GAM run on PbMgP₂ (#122), under uniaxial strain of +2.4% in the [001] direction finished: volume per atom = 27.1 A^3/atom
PBEsol+SOC run on In₃Fe₂ (#164), (0001) plane strained biaxially by +2%, remaining dimensions unchanged finished: density of states within about 0.2 eV of the Fermi energy = 0.546 states/eV per atom, largest local spin magnetic moment μ_spin = 2.295 μB, maximum absolute m_orb over all atomic sites = 0.105 μB
WC run on KSnP (P63mc) finished: electron effective mass = 0.13 m_0
HSE06 run on CrLi₂Br₄ (#12), under biaxial strain of +1.6% in the (010) plane finished: calculated band gap E_g = 3.03 eV
PBEsol run on zinc-blende aluminum nitride finished: calculated band gap E_g = 3.17 eV [measured: band gap 5.34 eV (zinc blende, indirect)]
SevenNet-l3i5 (machine-learned potential) run on Ir₇Ge (#225) finished: formation energy per atom = -0.03 eV atom⁻¹
r2SCAN+D3(BJ) run on SnTi₂Hf₂S₁₀ (#12) finished: calculated lowest direct band-gap energy E_dir = 0.912 eV
TASK run on argentous oxide (#166) finished: density of states within about 0.2 eV of the Fermi energy = 0.645 states/eV per atom
HSE12s run on MnNi5 (P-62m), -2.25% biaxial strain in the (0001) plane finished: calculated band gap E_g = 0.00 eV
PBEsol+SOC run on MnRbSb (#129) (remark: not the ground state) finished: density of states within about 0.2 eV of the Fermi energy = 0.719 states/eV per atom, largest local spin magnetic moment μ_spin = 3.761 μB, maximum absolute m_orb over all atomic sites = 0.052 μB [measured: ordered moment 4.22 μB (powder, for Mn, 9.9 K, neutron diffraction)]
r²SCAN run on Cd5OTe4 (I-4m2), -3.6% uniaxial strain along [001], other dimensions held finished: calculated band gap E_g = 1.02 eV
r²SCAN run on PdAlSn (P4mm), at 4 GPa finished: density of states within about 0.2 eV of the Fermi energy = 0.343 states/eV per atom
HSE06 run on La3Mg4Sc (P4/mmm) finished: calculated band gap E_g = 0.00 eV
PBE0 run on ZnCu₂SiSe₂Te₂ (#5) finished: volume per atom = 24.0 A^3/atom
HLE17 run on Mn2FeInN (P4/mmm) finished: calculated band gap E_g = 0.00 eV
GAM run on PuSi (F-43m) (remark: not the ground state; without LO-TO splitting) finished: highest optical phonon frequency at Γ = 191 cm^-1
optB88-vdW run on Cr₅B₃ (#140), pressure: 6 GPa finished: density of states within about 0.4 eV of the Fermi energy = 0.782 states/eV per atom
HSE06 run on KB₂AsO₆ (#148) finished: calculated lowest direct band-gap energy E_dir = 6.031 eV, G_H = 47.31 GPa, E_VRH = 116.9 GPa, elastic stiffness constant C11 = 252.5 GPa, elastic stiffness constant C12 = 35.87 GPa, elastic stiffness constant C13 = 33.87 GPa
HSE06 run on NaCl-type tin monotelluride finished: calculated band gap E_g = 0.24 eV [measured: band gap 0.3 eV (rock-salt, 0 K, direct)]
r²SCAN run on ZnPb₂CdO₄ (#44), pressure: 7.5 GPa finished: maximum first-shell Pb–neighbour separation r_max = 2.310 Å, change in cell volume = -19.92 %
PBEsol run on ZrCuLa₃S₇ (#173), under biaxial strain of -2.4% in the (10-10) plane finished: volume per atom = 22.3 A^3/atom
MS0 run on U₃As₄ (#220) finished: net magnetization = 0.86 μB per atom [measured: saturation moment per atom 0.784 μB (Th3P4 type)]
HSE06 run on Pb₃SeTe₂ (#139), pressure: 3 GPa finished: calculated lowest direct band-gap energy E_dir = 0.687 eV
PBEsol run on In₄HgAs₄Se (#160), shear strain of +1.5% between the [0001] and [1-100] directions finished: strain energy per atom = 0.406 meV per atom, shearing stress (τ) = 0.307 GPa
r²SCAN run on CuAu₂La₂ (#12) finished: density of states within about 0.2 eV of the Fermi energy = 0.738 states/eV per atom
PBEsol run on IrSbSe (#14) finished: formation energy per atom = -0.46 eV atom⁻¹
r²SCAN run on Mo2N (I41/amd), +2.4% shear strain between [110] and [001] finished: mean nearest-neighbour distance = 2.093 Å, minimum first-shell distance around N = 2.093 Å, maximum first-shell N–neighbour separation r_max = 2.134 Å
SCAN run on CaLaY2Te4 (P2/m) finished: density of states within about 0.4 eV of the Fermi energy = 0.517 states/eV per atom
r²SCAN run on trirutile VTa₂O₆, under biaxial strain of -1% in the (100) plane (remark: not the ground state) finished: net magnetization = 0.33 μB per atom
PBEsol run on GeSc₂Te₄ (#82) finished: volume per atom = 35.2 A^3/atom
WC run on Ta₅Zr₃Si₈ (#6) finished: density of states within about 0.4 eV of the Fermi energy = 0.475 states/eV per atom
HSEsol run on tetragonal Nb₅Ge₃, pressure: 5 GPa finished: volume per atom = 15.9 A^3/atom